DFT results

Calculations on F substituting for O in Zn2BiSbO6 [R-3] (1 in 18) with DFT (PBEsol) yield a ΔE_sub of 0.12 eV.
With DFT (PBEsol), we obtain for Ti₆Sn₂O [P-3m1] a density of states within about 0.4 eV of the Fermi energy of 1.025 states/eV per atom.
With TM, we obtain for the (110) surface of PdAl4Si [I41/amd] (6.3 Å film) a density of states within about 0.2 eV of the Fermi energy of 0.360 states/eV per atom.
With HSE06@PBE, we obtain for the (001) surface of SnO2 [Fd-3m] (6.7 Å film) a VBM depth below vacuum of 7.54 eV. In the lab, SnO2 (rutile, P42/mnm) shows an ionisation energy of 8.5 eV.
With r2SCAN+SOC, we obtain for HfZr₂Ti₃N₆ [P2/m] a density of states within about 0.4 eV of the Fermi energy of 0.423 states/eV per atom.
With r2SCAN+rVV10, we obtain for Sr-site Zr in Sr₂NiZn₂P₃ [P6₃/mmc] (1 in 12) a ΔE_sub of 0.34 eV.
With DFT (PBEsol), we obtain for a neutral Si monovacancy in La₂Ag₂SiSn [P3m1] (24-atom cell) (remark: doubtful: the cells may differ in a second way, such as a distortion that only some of them made, so their differences needn't come from the stated change) a density of states within about 0.4 eV of the Fermi energy of 0.552 states/eV per atom.
Calculations on InSeO₃F (001) [P-1] (19.6 Å film) with DFT (PBEsol) yield a VBM depth below vacuum of 7.05 eV.
Calculations on PtPd₂Ag₆ [C2/m] with DFT (PBEsol) yield an isotropic shear modulus μ (Hill approximation) of 47.90 GPa, a Hill-averaged Young's modulus of 129.9 GPa, a ν (Hill average) of 0.356, a longitudinal wave speed cL in a polycrystal of 4.185 km/s, a transverse wave speed cT in a polycrystalline solid of 1.978 km/s and a Debye temperature from elastic wave velocities of 263.5 K.
Calculations on the (100) surface of Pb3SnSe4 [I4/mmm] (6.1 Å film) with r2SCAN+rVV10 yield a VBM depth below vacuum of 4.36 eV.
With hybrid DFT (HSE06), we obtain for a (010) surface slab of Ni₅Al (about 11 Å thick ({110} on the underlying cubic axes), with Co for the outermost Ni) a density of states within about 0.2 eV of the Fermi energy of 0.284 states/eV per atom, an electron spin polarization in an energy window around EF of -28.26 % and a largest local spin magnetic moment μ_spin of 2.004 Bohr magnetons.
Calculations on neutral Se on the Te site (site 3 of 5) in CdZn₅SeTe₅ [P3m1] (36-atom cell) with DFT (r2SCAN) yield a computed largest gap near EF of 1.402 eV and a computed E_LUMO − E_HOMO of 1.402 eV.
Calculations on InGa3As2P2 [Pmm2] with hybrid DFT (HSE06) yield a computed energy gap of 1.47 eV.
With DFT (r2SCAN), we obtain for the (110) surface of vacancy-ordered double perovskite Rb2PdBr6 [Fm-3m] (3.6 Å film) an electron affinity of 5.28 eV.
With DFT (PBEsol), we obtain for RbK₅P₂ (11-20) [P3m1] (11.3 Å film) a surface energy γ of 0.25 J/m2.
With PET-MAD-S 1.6 (machine-learned potential), we obtain for Cd₄SnSe₅ [I4/mmm] (remark: without LO-TO splitting) a highest Γ-point phonon frequency of 165 cm^-1.
With BEEF-vdW, we obtain for the (101) surface of WFe5Al4 [P4/mmm] (11.3 Å film) a density of states within about 0.2 eV of the Fermi energy of 0.836 states/eV per atom, an electron spin polarization in an energy window around EF of -30.58 % and a largest local spin magnetic moment μ_spin of 2.666 Bohr magnetons.
With DFT (PBEsol), we obtain for Be-site Al in NaBeP [P-6m2] (12.5% Al) (remark: doubtful) a net μ_spin per cell of 0.333 Bohr magnetons and a largest local spin magnetic moment μ_spin of 0.019 Bohr magnetons.
With DFT (PBEsol), we obtain for In2HfO5 [Cmcm] a transverse wave speed cT in a polycrystalline solid of 2.683 km/s and a Debye temperature from elastic wave velocities of 370.5 K.
Calculations on HfZrSn (100) [Pnma] (11.7 Å film) with GAM yield a density of states within about 0.2 eV of the Fermi energy of 1.157 states/eV per atom.
Calculations on CaRhSb₂ (11-20) [R3m] (8.5 Å film) with r2SCAN+rVV10 yield a VBM depth below vacuum of 3.91 eV.
With MS1, we obtain for TaNb₆Mo₂ (100) [C2/m] (9.7 Å film) a density of states within about 0.2 eV of the Fermi energy of 0.961 states/eV per atom.
With DFT (LDA), we obtain for Co₂ZnSi [P4/mmm] a density of states within about 0.2 eV of the Fermi energy of 0.542 states/eV per atom and a mean carrier speed at the Fermi energy of 3.044 10⁵ m/s.
With DFT (PBEsol), we obtain for Pt-site Al (next to 2 Co and 10 Pt) in CoPt₅ [P-62m] (1 in 30) a ΔE_sub of -2.54 eV.
With MS-B86bl, we obtain for TaAlSi [P3₂12] a volume of 15.5 Å³ per atom.
Calculations on a neutral interstitial Li atom in CrPSe₄ [P-1] (36-atom cell, from the pure elements) with r2SCAN+rVV10 yield a ΔEf of -1.32 eV.
With hybrid DFT (HSE06), we obtain for Hg-site In in Cu₂HgGeS₂Se₂ [Fmm2] (1 in 4) a computed largest gap near EF of 0.609 eV and a computed E_LUMO − E_HOMO of 0.000 eV.
Calculations on neutral S on the vanadium site (14-fold site) in V₂S [P4/nmm] (24-atom cell, V-rich) with mBEEF (remark: doubtful: it includes the strain energy of another functional's geometry) yield a ΔEf of 3.06 eV.
With DFT (r2SCAN), we obtain for a neutral Pd monovacancy (site 3 of 5) in VCrPd₁₄ [P4/mmm] (32-atom cell) (remark: doubtful) a net μ_spin per cell of 7.574 Bohr magnetons.
Calculations on Sc₄RhPd₂Ga (10-10) [R-3m] (4.0 Å film) with DFT (r2SCAN) yield a vacuum work function of 3.27 eV.
Calculations on neutral S on the Se site (site 1 of 5) in Ta₂Mo₂S₃Se₅ [P3m1] (48-atom cell, from the pure elements) with r2SCAN+SOC (remark: doubtful: it includes the strain energy of another functional's geometry) yield a ΔEf of -0.37 eV.
Calculations on Te-site N in rock-salt tin monotelluride [Fm-3m] (1 in 16) with DFT (r2SCAN) yield a ΔE_sub of 2.16 eV.